Compound, Space group, Case, Theory, Result, measured
KCrH3, Pm-3m, -, PET-OMat-S (machine-learned potential), volume per atom 11.8 Å³ per atom, -
Fe3CoPt3, Cm, -, PET-OMat-S (machine-learned potential), Hill shear modulus 60.79 GPa; Hill Young's modulus EH 160.9 GPa; isotropic Poisson ratio (VRH) 0.324; polycrystalline longitudinal sound velocity 4.051 km s⁻¹; aggregate shear-wave velocity VS 2.069 km s⁻¹; elastic-constant Debye temperature TD 289.4 K, -
Nb2InC MAX phase, "P6_3/mmc, #194", "+1.5% biaxial strain in the (11-20) plane, other dimensions held", WC, N(E) within ~0.2 eV of EF 0.476 states/eV per atom, -
TaNbS4, "P-6m2, #187", +0.8% biaxial strain in the (0001) plane, LDA, N(E) within ~0.2 eV of EF 0.878 states/eV per atom, -
B1 NaI, -, +1.6% biaxial strain in the (110) plane, HSE06@PBE, calculated band gap 4.52 eV, unstrained NaI (Fm-3m): band gap 5.8 eV
TlAlPAs, R3m, -, PET-OMAD-S (machine-learned potential), volume per atom 24.9 Å³ per atom, -
CdCl2, "R-3m, #166", +3% biaxial strain in the (0001) plane, GLLB-SC, conduction-band effective mass 0.44 m₀, -
stishovite (SiO2), "P4_2/mnm, #136", at 6 GPa, PET-OMAD-S (machine-learned potential), volume per atom 7.7 Å³ per atom, "SiO2 (P42/mnm) at ambient pressure: volume 7.77 Å³/atom (300 K, diffraction)"